compound  symmetry  case  theory  remark  result  experiment
GeC₂O₆  C222, orthorhombic  -  PBEsol  doubtful  hole mass (harmonic mean over directions) 2.175 m_e  -
zirconium oxide (ZrO₂)  Fm-3m, cubic  lattice fixed to that of CeO₂  PBE  -  hole mass (harmonic mean over directions) 0.716 m_e; elastic constant C11 306.7 GPa; elastic constant C12 -24.58 GPa; elastic constant C44 -8.90 GPa  unstrained ZrO2 (cubic, Fm-3m): C11 410 GPa (single crystal), C12 110 GPa (single crystal), C44 60 GPa (single crystal)
rutile GeO2  P42/mnm  at 9 GPa  PBE+SOC  -  hole mass (harmonic mean over directions) 1.257 m_e  -
sodium titanium chloride (Na₂TiCl₆)  Fm-3m, cubic  -  LAK  doubtful  hole mass (harmonic mean over directions) 1.437 m_e  -
Cd₂SSe  Cm, monoclinic  -  LDA  -  hole mass (harmonic mean over directions) 0.206 m_e  -
HfGeSi2O8  P3m1  at 4.5 GPa  PBEsol  -  hole mass (harmonic mean over directions) 1.687 m_e  -
Al5BN6  P3m1  at 5 GPa  PBEsol  -  hole mass (harmonic mean over directions) 0.882 m_e  -
lead zirconium oxide (PbZrO₃)  Amm2, orthorhombic  under uniaxial strain of +1% in the [010] direction  PBE  -  hole mass (harmonic mean over directions) 0.622 m_e; energy relative to the unstrained cell 0.727 meV/atom; uniaxial stress, positive in tension 1.693 GPa  -
MoSSe  P-6m2  -  vdW-DF-C09  -  hole mass (harmonic mean over directions) 0.820 m_e  -
Si₅GeN₈  Pm, monoclinic  under uniaxial strain of +2.4% in the [010] direction  PBEsol  -  hole mass (harmonic mean over directions) 1.017 m_e; energy relative to the unstrained cell 8.648 meV/atom; uniaxial stress, positive in tension 10.61 GPa  -
MnSO₄  Cmcm, orthorhombic  -  PBEsol  -  hole mass (harmonic mean over directions) 1.228 m_e; largest spin moment on one atom 4.520 μB  ordered moment 4.8 μB (for Mn, 4.2 K, neutron powder diffraction)
Ge3Hf3N8  P-6  -  PBE  -  hole mass (harmonic mean over directions) 1.332 m_e  -
scandium aluminum indium nitride (Sc₃AlIn₂N₆)  P31m, trigonal  lattice fixed to that of Ga₃AlIn₂N₆  PBEsol  doubtful  hole mass (harmonic mean over directions) 1.613 m_e  -
Be₂Zn₂SeSTe₂  P3m1, trigonal  -  GLLB-SC  -  hole mass (harmonic mean over directions) 0.326 m_e  -
Cd2Zn3S3Se2  R3m  -  PBE+D3  -  hole mass (harmonic mean over directions) 0.355 m_e  -
platinum zinc oxide (Pt₃ZnO₆)  Cmmm, orthorhombic  under uniaxial strain of +1.5% in the [100] direction  r2SCAN  doubtful  hole mass (harmonic mean over directions) 0.886 m_e  -